Benchmark for Ru2TaAl (Fm-3m)

Lattice thermal conductivity at 300 K
- calculated, Boltzmann equation in PET-MAD, on a structure that the potential relaxed and DFT didn't, by the Boltzmann equation in a learned potential: 23.12 W/(m K)
- lab: 6.7 W/(m K) (thermal conductivity, polycrystal, 295 K, measured total)